Simulation summary

formula, case, functional, calculated largest spacing between adjacent energy levels near the Fermi level [eV], calculated energy gap between occupied and unoccupied states [eV], measured
β-Li₃PO₄, "substitutional S impurity at the O site (SO) (site 2 of 3), 1 out of 16", DFT-r2SCAN, 5.634, 5.634, "undoped Li3PO4 (Pnma): optical gap = 8.16 eV (single crystal, 293 K, optical absorption edge at K = 100 cm-1)"